Simulation summary

[DFT (PBE)] MgCd3S4 (No. 38), -3% strain applied along the [001] axis: calculated lowest direct band-gap energy E_dir = 1.424 eV
[DFT (PBEsol)] BaSrZr2O6 (No. 123), lattice parameters set to BaSrTi2O6 values (remark: doubtful): hole effective mass (harmonic mean over directions) = 0.580 m_0
[DFT (PBEsol)] WMoTe4, ultrathin sheet, +1.6% in-plane biaxial strain: E_vac − E_CBM = 3.86 eV
[DFT (PBEsol)] ScGaN2 (No. 227): unit-cell edge length a = 8.707 angstrom, calculated density = 5.744 g cm⁻³, avg. NN distance r_NN = 2.162 angstrom
[DFT (PBE)] Y2RhZn (No. 123), biaxially strained by -1.5% in the (001) plane: lattice strain Δd/d_0 of the (001) planes = 1.834 %
[PET-MAD-S 1.6 (machine-learned potential)] GaAlNP (No. 160), at a pressure of 10 GPa: lowest zone-centre optic mode frequency (negative when imaginary) = 120.1 1/cm
[hybrid DFT (HSE06)] ScIn2AlO6 (R3): calculated electronic band gap = 4.49 eV
[rev-vdW-DF2] BiIn3Se2Te4 (No. 160): D(E) averaged from about 0.2 eV below to about 0.2 eV above E_F = 0.248 states/eV per atom
[DFT (PBE)] Pb2TiRuO6 (No. 123) (remark: doubtful): D(E) averaged from about 0.2 eV below to about 0.2 eV above E_F = 0.406 states/eV per atom, DOS spin polarization near E_F = 8.73 %, largest atomic spin magnetic moment = 0.182 μB
[r2SCAN+D4] LiAuClI (Pmm2): calculated lowest direct band-gap energy E_dir = 1.587 eV
[PET-OMat-S+D3(BJ) (machine-learned potential)] ZrS2 (No. 164): volume = 21.8 Å^3/atom
[DFT (PBE)] Ba2ZrTiO6 (P4/mmm): enthalpy of formation = -3.18 eV/atom
[SCAN] Ti3O5 (C2/m), +1% biaxial strain in the (100) plane, other dimensions held: D(E) averaged from about 0.4 eV below to about 0.4 eV above E_F = 0.407 states/eV per atom
[DFT (PBEsol)] rutile RuO2: unit-cell edge length a = 4.466 angstrom, unit cell dimension c = 3.094 angstrom, calculated density = 7.161 g cm⁻³, avg. NN distance r_NN = 1.933 angstrom; vs measured: a = 4.5, c = 3.107 Å, density = 7 g/cm³
[DFT (PBEsol)] SnSb2S2Te2, ultrathin sheet, +2% in-plane biaxial strain: calculated lowest direct band-gap energy E_dir = 0.450 eV
[DFT (PBEsol)] PbZnSSe (No. 156): hole effective mass (harmonic mean over directions) = 0.784 m_0
[DFT (PBE)] GaAl3O6 (No. 148): volume = 9.1 Å^3/atom
[DFT (r2SCAN)] CsCl-type IrAl: bulk modulus B_0 = 249 GPa
[SevenNet-l3i5 (machine-learned potential)] ThCr2Si2-type BaPd2As2, relaxed from I4/mmm: energy per atom referenced to the P4/mmm structure = 9.44 meV/atom
[GLLB-SC] YAgO2 (P63/mmc): calculated electronic band gap = 4.27 eV
[revTPSS] BiGaO3 (R-3), on the lattice of BiInO3: calculated electronic band gap = 1.46 eV
[DFT (r2SCAN)] CdZnSn2O6 (No. 146): enthalpy of formation = -1.67 eV/atom
[PET-MAD-S 1.6 (machine-learned potential)] Cs6ZnSnS6 (No. 8): Hill-averaged shear modulus G_H = 6.69 GPa, isotropic Young's modulus in the Voigt–Reuss–Hill (VRH) scheme = 17.80 GPa
[DFT (PBE)] CsCl-type MgPd: volume = 16.2 Å^3/atom; vs measured: volume = 15.78 Å³/atom (diffraction)